cubic tin(IV) oxide (#205), As_O, 1/16 substitution | HSE (remark: doubtful) | calculated widest DOS gap near the Fermi level EF: 0.965 eV [measured: SnO2 (P42/mnm): band gap = 3.6 eV (n-type)]
Cs₂PbSbH (#11) | GGA-PBEsol | calculated widest DOS gap near the Fermi level EF: 0.278 eV | calculated E_LUMO − E_HOMO: 0.278 eV
LaRuIrAsP (#20) | rVV10+SOC | DOS within ~0.4 eV of EF: 0.564 states/eV per atom
BiVO4 (Pbcn) | GGA-PBEsol | volume: 13.1 Å3/atom [measured: volume = 13.44 Å³/atom (diffraction)]
Ti₂NbC₂N (#107), neutral V_Ti (next to 5 C and 1 N), cell size N_atoms = 30 | BEEF-vdW | DOS within ~0.4 eV of EF: 0.303 states/eV per atom
ordered In₀.₅Ga₀.₅As₀.₅Sb₀.₅ (#115), P_As (next to 4 Ga), 1/8 substitution | HSE (remark: doubtful: it includes the strain energy of another functional's geometry) | ΔE_sub: 0.19 eV
Cu₂FeSiSe₄ (#42), Ga_Si, 1/4 substitution | GGA-PBEsol | ΔE_sub: -0.42 eV
Ta₃Te₂ (#139) | HSE06+D3(BJ) | DOS within ~0.2 eV of EF: 0.406 states/eV per atom
Al₅As₃Se₃ (#25) | LAK | volume: 24.7 Å3/atom
TiAuAl (#107), (110) slab, t_film = 8.3 Å | MGGAC | DOS within ~0.2 eV of EF: 0.815 states/eV per atom
Mg₂ZnSn₅O₈ (#25), Sb_Mg (site 2 of 2), 1/4 substitution | rVV10 | ΔE_sub: 3.55 eV
TiTaCo₂ (#123), neutral Ti_Ta, cell size N_atoms = 32 | r2SCAN+rVV10 | DOS within ~0.4 eV of EF: 0.758 states/eV per atom
Li2O (P42/mnm), (001) surface, 4.6 Å film | r2SCAN+D4 | E_vac − E_VBM: 4.92 eV
Y3IrAu2In3 (P-62m), (10-10) surface, 19.8 Å film | SevenNet-0 (machine-learned potential) | specific surface energy: 0.81 J/m^2
Si₃C (#146) | GFN1-xTB (tight binding) | calculated widest DOS gap near the Fermi level EF: 0.652 eV | calculated E_LUMO − E_HOMO: 0.652 eV
InGa₂As₂Sb (#8), (010) slab, t_film = 8.4 Å | optPBE-vdW | E_vac − E_VBM: 4.99 eV
CoNi2Au3Sn6 (C2/m), (100) surface, 19.0 Å film | r²SCAN | DOS within ~0.2 eV of EF: 0.549 states/eV per atom
tetragonal CuRh₂O₄, Se_O, 1/16 substitution | GGA-PBEsol (remark: doubtful) | ΔE_sub: 1.78 eV
sodium tellurate(IV) (#14), S_O (site 3 of 3), 1/24 substitution | r2SCAN+D4 (remark: doubtful: the cell isn't fully relaxed) | calculated widest DOS gap near the Fermi level EF: 3.435 eV | calculated E_LUMO − E_HOMO: 3.435 eV
WIr₅Al₄ (#123) | r²SCAN | unit-cell edge length a: 2.922 Å | c-axis lattice parameter: 16.01 Å | density ρ: 15.21 g/cm³ | ⟨dNN⟩: 2.593 Å | min. internuclear distance: 2.562 Å
V₅Cr₃, (110)-oriented film, t ≈ 8 Å, outermost Cr atoms replaced with Ti | HSE | E_vac − EF: 4.74 eV
Sr₂MgRh₄Ge₃ (#21), Bi_Ge (4-fold site), 1/9 substitution | HSE | DOS within ~0.4 eV of EF: 0.329 states/eV per atom
CaYRh₄Ge₄ (#123) | SG4 | DOS within ~0.4 eV of EF: 0.438 states/eV per atom
HgTl (#221), (110) slab, t_film = 8.0 Å | GGA-PBEsol | DOS within ~0.2 eV of EF: 0.487 states/eV per atom
RuIr (#141), (110) slab, t_film = 9.4 Å | r²SCAN | ⟨dNN⟩: 2.618 Å | slab thickness d between the centres of the outermost atoms: 7.855 Å | min. internuclear distance: 2.593 Å
ordered Mg₀.₅Zn₀.₅SiO₃ (#15), (110) slab, t_film = 12.9 Å | HSE | calculated energy band gap: 5.11 eV
In₃Ga₃SSe₅ (#8), two-dimensional (2D) nanosheet, 1L | mBEEF | EA: 4.25 eV
CoC₄N₂H₄Cl₂, As_C in a sheet, 1/8 substitution | HSE (remark: doubtful: the cell isn't fully relaxed) | E_vac − E_VBM: 5.16 eV
ordered Zr₀.₇₅Ti₀.₂₅V₂N (#107) | PET-OMat-S (machine-learned potential) | VRH shear modulus G: 75.14 GPa | Young's modulus E in the Hill approximation: 199.7 GPa | maximum phonon frequency at Γ (simulation cell): 564.7 cm⁻¹ | TiV₂N–ZrV₂N mixing energy (P4/nmm endmembers as reference): 18.79 meV/atom | Poisson's ratio from the Hill-averaged bulk and shear moduli: 0.329 | polycrystalline longitudinal sound velocity: 6.825 km/s
BaNiO₂ (#63), (100) slab, t_film = 11.3 Å | HSE | EA: 2.35 eV
VTlF₂ (#166) | CHGNet 0.3.0 (machine-learned potential) | volume: 21.3 Å3/atom
Ti₄MoIr₅ (#123), (101) slab, t_film = 8.5 Å | r²SCAN | specific surface energy: 2.72 J/m^2